First-principles data

CuAl<sub>7</sub> intermetallic (P2/m, #10) | PBEsol | lattice constant a 4.806 Å | cell parameter along the b axis 2.832 Å | unit-cell edge length c 9.225 Å
(101)-oriented Br<sub>2</sub>Cs<sub>2</sub>I<sub>4</sub>Sn surface (I4/mmm, #139), 13.6 Å thick film | PBE | E<sub>vac</sub> − E<sub>VBM</sub> 5.69 eV
gallium aluminum antimonide GaAl<sub>3</sub>Sb<sub>4</sub> (Amm2, #38) | r²SCAN+D3(BJ) (remark: doubtful: it includes the strain energy of another functional's geometry) | formation enthalpy -0.23 eV per atom
C<sub>5</sub>GeSi<sub>5</sub>Sn (P3m1, #156), indium dopant on a silicon site (site 1 of 5), substitution level 1/15 | PBEsol | energy of substitution 1.28 eV
(0001)-oriented hcp K surface (P6<sub>3</sub>/mmc, #194), 15.6 Å thick film | PET-OMAD-S (machine-learned potential) | surface energy γ 0.06 J/m² [experiment: K (Im-3m): mean surface energy = 0.12 J/m²]
W (Im-3m, #229) | PBEsol | mean atomic volume 15.7 Å³ per atom [experiment: volume = 15.85 Å³/atom (diffraction)]
As<sub>2</sub>SSb<sub>2</sub>SeTe<sub>4</sub>, ultrathin sheet | HSE06@PBE (remark: doubtful) | conduction band minimum below the vacuum level 4.58 eV
rock-salt SrO (Fm-3m), (110) surface, 9.1 Å film | r2SCAN | E<sub>vac</sub> − E<sub>VBM</sub> 3.13 eV
strontium copper sulfide SrCu<sub>2</sub>S<sub>2</sub> (I4/mmm, #139), neutral hydrogen interstitial, 45-atom simulation cell, with respect to the elemental phases | r2SCAN (remark: doubtful: it includes the strain energy of another functional's geometry) | formation energy 1.78 eV
strontium copper cobalt nitride Sr<sub>4</sub>CuCoN<sub>4</sub> (C2/m, #12), (100)-oriented surface, 6.2 Å thick film | r2SCAN | average nearest-neighbour interatomic distance 2.106 Å | height difference between the highest and lowest nuclei in the film 3.817 Å | closest atom–atom distance 1.668 Å
ZrO2 (P42/nmc) | PBE (remark: doubtful) | reciprocal of the direction-averaged inverse hole effective mass 1.563 m_e
Bi<sub>2</sub>GeTe<sub>4</sub>, sulfur dopant on a tellurium site (next to 3 Bi) in a sheet, substitution level 1/16 | PET-OMat-S (machine-learned potential) | energy of substitution -0.11 eV